Crystal; Symmetry; Case; Theory; Remark; Calculated smallest valence-to-conduction band gap at the same k-point [eV]; observed
ordered CsSnBr1.5I1.5; Cmmm; -1% uniaxial strain along [100]; PBE; doubtful: the gap is so narrow that the bands may be crossed or inverted; 0.055; unstrained CsSnBr1.5I1.5 (alloy, Pm-3m): band gap 1.56 eV (diffuse reflectance)
TlAu7O4; C2/m; -; PBEsol; -; 0.795; -